First-principles data

orthorhombic trimanganese carbide in Pnma was studied in DFT-r2SCAN, where its density equals 8.212 g/cm³, its mean distance to the nearest neighbour equals 1.955 Å, its lattice constant a equals 4.897 Å, its lattice constant b equals 6.623 Å, its lattice constant c equals 4.410 Å and its mean distance from the Mn site to its 2 nearest neighbours equals 1.971 Å. Experiment gives it a density of 7.53 g/cm³ (X-ray) and a = 5.08, b = 6.772, c = 4.53 Å (experimental cell quoted in Table S5, on the paper's own axes).
Within rVV10, tetragonal CuSnO2 in P4mm is found to have a density of 5.508 g/cm³, a mean distance to the nearest neighbour of 2.046 Å, a lattice constant a of 3.865 Å, a lattice constant c of 4.324 Å and a mean distance from the Cu site to its 4 nearest neighbours of 1.966 Å.
Within DFT-PBEsol, cubic perovskite silver tantalate is found to have a density of 9.041 g/cm³, a mean distance to the nearest neighbour of 2.141 Å, a lattice constant a of 3.955 Å and a mean distance from the Ta site to its 6 nearest neighbours of 1.977 Å. When AgTaO3 (perovskite type) is measured, the density is 9.244 g/cm³ (X-ray cell volume).
Within PBE+D3(BJ), Cd2In2O5 in P-3m1 is found to have a density of 7.355 g/cm³, a mean distance to the nearest neighbour of 2.242 Å, a lattice constant a of 3.342 Å, a lattice constant c of 12.48 Å and a mean distance from the In site to its 6 nearest neighbours of 2.251 Å.
Within DFT-PBEsol, Co2Pd in I4/mcm is found to have a density of 9.455 g/cm³, a mean distance to the nearest neighbour of 2.256 Å, a lattice constant a of 5.620 Å, a lattice constant c of 4.988 Å and a mean distance from the Pd site to its 10 nearest neighbours of 2.514 Å.
Within DFT-PBEsol, orthorhombic TaNbMoSi6 in P222_1 (P2221 site ordering, fraction of unlike pairs = 0%) is found to have a density of 7.088 g/cm³, a mean distance to the nearest neighbour of 2.554 Å, a lattice constant a of 6.541 Å, a lattice constant b of 8.156 Å and a lattice constant c of 4.729 Å.
Sc3BN4 in R-3m was studied in DFT-PBEsol, where its density equals 4.325 g/cm³, its mean distance to the nearest neighbour equals 2.110 Å, its lattice constant a equals 3.040 Å, its lattice constant c equals 29.02 Å and its mean distance from the B site to its 6 nearest neighbours equals 1.990 Å.
Within DFT-PBEsol, B2 nickel monoaluminide (biaxial ε_∥ = -1.5%, (001) plane) is found to have a density of 6.106 g/cm³, a mean distance to the nearest neighbour of 2.474 Å, a shortest distance from Al to its first shell of neighbours of 2.474 Å, a longest distance from Al to its first shell of neighbours of 2.474 Å and a strain normal to the (001) plane of 2.366 %. Measurements on unstrained NiAl (Pm-3m) find a density of 5.86 g/cm³.